Calculated properties

| formula | system | method | atomic volume [Å3/atom] | experiment |
|---|---|---|---|---|
| δ-dinickel silicide | -1.5% biaxial strain in the (100) plane | PBEsol | 10.5 | unstrained Ni2Si (Pnma): volume 10.87 Å³/atom (diffraction) |